Crystal; Space group; Case; experimental value; Method; Remark; Result
AsSbSTe2; -; free-standing 2D crystal; -; LAK; -; average electron effective mass 0.11 m0
WMoSe4; -; sheet, +1% biaxial strain in its plane; -; PBEsol; -; "directional harmonic mean hole mass ⟨1/mh*⟩⁻¹ 0.513 m0; E_strain 2.630 meV/atom; average in-plane stress (tensile positive) 1.421 N/m"
AgLiZnS2; I-4m2; -; -; r2SCAN; doubtful; directional harmonic mean hole mass ⟨1/mh*⟩⁻¹ 0.529 m0
VS2; Imma; -; -; PBE+D3(BJ); -; "a-axis length 4.614 Å; cell parameter along the b axis 7.178 Å; lattice constant c 10.39 Å; crystallographic density Dx 2.220 g/cm^3; average nearest-neighbor distance 2.209 Å; minimum V–neighbor distance d_min 2.167 Å"
PtNiSi2; Pmn21; -; -; r2SCAN; -; "a-axis length 3.496 Å; cell parameter along the b axis 5.363 Å; lattice constant c 5.802 Å; crystallographic density Dx 9.463 g/cm^3; average nearest-neighbor distance 2.348 Å"
HfZrO4; Pc; -; -; GW (G0W0@PBE); -; calculated smallest valence-to-conduction band gap at the same k-point 5.495 eV
delafossite ScCuO2; R-3m; under uniaxial strain of +1.2% in the [0001] direction; unstrained ScCuO2 (3-layer polytype, R-3m): a = 3.216, c = 17.089 Å (diffraction); PBEsol; -; "a-axis length 3.193 Å; lattice constant c 17.19 Å; crystallographic density Dx 4.612 g/cm^3; average nearest-neighbor distance 1.901 Å; shortest Sc–neighbor distance in the first coordination shell 2.114 Å; d_max from Sc to its first coordination shell 2.114 Å"
Ge3Si3N8; R-3m; (0001) in-plane biaxial strain of +1%; -; RPBE; -; calculated smallest valence-to-conduction band gap at the same k-point 2.696 eV